{"formula": "ZnO", "case": "+2.4% biaxial strain in the (10-10) plane", "xc": "MACE-MPA-0 (machine-learned potential)", "V/N [Å³ per atom]": 12.7, "measured": "unstrained ZnO (P63mc): volume = 11.90 Å³/atom (293 K, diffraction)"}
{"formula": "Ag2TlGaSSe3", "sg": "P1", "xc": "DFT (r2SCAN)", "V/N [Å³ per atom]": 26.1}
{"formula": "MAX-phase V2GaC", "xc": "HISS", "V/N [Å³ per atom]": 11.4}
{"formula": "Pd2B", "sg": "Pnnm", "xc": "DFT-PBEsol", "V/N [Å³ per atom]": 12.4, "measured": "volume = 12.47 Å³/atom (diffraction)"}
{"formula": "Ta3RuVN5", "sg": "P3m1", "xc": "DFT (r2SCAN)", "V/N [Å³ per atom]": 10.3}
{"formula": "SrCa2SnO", "sg": "P4/mmm", "xc": "LC-ωPBE", "V/N [Å³ per atom]": 23.9}
{"formula": "Ba", "sg": "Cmcm", "xc": "DFT (r2SCAN)", "V/N [Å³ per atom]": 64.5, "measured": "Ba (Im-3m): volume = 62.50 Å³/atom (5 K, diffraction)"}
{"formula": "Ta2CoRu5", "sg": "I4/mmm", "case": "at 3 GPa", "xc": "hybrid DFT (HSE06)", "V/N [Å³ per atom]": 13.8}
{"formula": "Y2PdGe", "sg": "Amm2", "xc": "DFT (LDA)", "V/N [Å³ per atom]": 21.5}
{"formula": "Ra2ZrSnO6", "sg": "Fm-3m", "case": "-1% biaxial strain in the (001) plane", "xc": "DFT (r2SCAN)", "V/N [Å³ per atom]": 14.7}
{"formula": "Rb2CdF4", "sg": "I4/mmm", "case": "+1.6% biaxial strain in the (001) plane", "xc": "DFT-PBEsol", "V/N [Å³ per atom]": 19.6}
{"formula": "Sn2Ge7Si3", "sg": "P3m1", "xc": "PET-OMat-S (machine-learned potential)", "V/N [Å³ per atom]": 24.9}
{"formula": "Ta2NbW5", "sg": "Pmm2", "xc": "r²SCAN+SOC", "V/N [Å³ per atom]": 16.9}
{"formula": "Mg2SiO4", "sg": "P-3m1", "case": "+3.6% uniaxial strain along [11-20]", "xc": "vdW-DF2", "V/N [Å³ per atom]": 11.2, "measured": "unstrained Mg2SiO4 (Pnma): volume = 10.37 Å³/atom (298 K, diffraction)"}
{"formula": "Ba2Cu2SSe2", "sg": "C2/m", "xc": "vdW-DF-cx", "V/N [Å³ per atom]": 23.6}
{"formula": "Hf2SnSe4Te2", "sg": "P3m1", "xc": "r²SCAN+rVV10", "V/N [Å³ per atom]": 27.6}
{"formula": "Ir8PdPt", "sg": "P4/m", "xc": "hybrid DFT (HSE06)", "V/N [Å³ per atom]": 14.1}
{"formula": "CsYSe2", "sg": "R-3m", "xc": "PET-OMAD-S (machine-learned potential)", "V/N [Å³ per atom]": 31.1}
{"formula": "TiNbGe2Si2", "sg": "C2", "xc": "hybrid DFT (HSE06)", "V/N [Å³ per atom]": 15.0}
{"formula": "ZrAuGa", "sg": "C2/m", "xc": "SevenNet-0 (machine-learned potential)", "V/N [Å³ per atom]": 18.6}
{"formula": "RbKS", "sg": "F-43m", "xc": "DFT (LDA)", "V/N [Å³ per atom]": 33.4}
{"formula": "GaAl3Sb4", "sg": "P-43m", "xc": "PET-OMat-S (machine-learned potential)", "V/N [Å³ per atom]": 30.2}
{"formula": "IrGaS", "sg": "Pmn2_1", "xc": "GAM", "V/N [Å³ per atom]": 17.3}
{"formula": "RaAu2Br6", "sg": "Immm", "xc": "DFT-PBEsol", "V/N [Å³ per atom]": 30.9}